PET-MAD-S 1.6 (machine-learned potential) predicts that GaAlNAs (P3m1) (on the lattice of GaAlNP) (remark: without LO-TO splitting) has a maximum zone-center phonon frequency (no LO-TO splitting) of 600 cm-1.
MACE-MPA-0 (machine-learned potential) predicts that Al2 La1 O6 Y1 (R32) (-1% biaxial strain in the (0001) plane) has an energy relative to the unstrained structure of 3.051 meV/atom and a half-trace of the in-plane stress tensor (compression negative) of -4.574 GPa.
HSE06@PBE gives K1 Li1 Nb1 O6 Ta1 (R3) a calculated E_g^dir of 4.509 eV.
Measurements on LiTaO3 (R3c) find a volume of 10.56 Å³/atom (diffraction). WC predicts that LiTaO3 (R-3c) has a mean atomic volume of 10.6 Å^3/atom.